Computed values

As measured, Na2MoO4 (Fd-3m) has a volume of 13.50 Å³/atom (298 K, diffraction). We ran HSE06 hybrid DFT on cubic Na2MoO4 and found that its V/N is 13.5 Å^3/atom.
When Zr0.5Ti0.5Se2 (P2/m) is measured, the volume is 23.13 Å³/atom (diffraction). When ordered Zr0.5Ti0.5Se2 (space group P2/m) is calculated with r²SCAN+rVV10, the V/N is 23.9 Å^3/atom.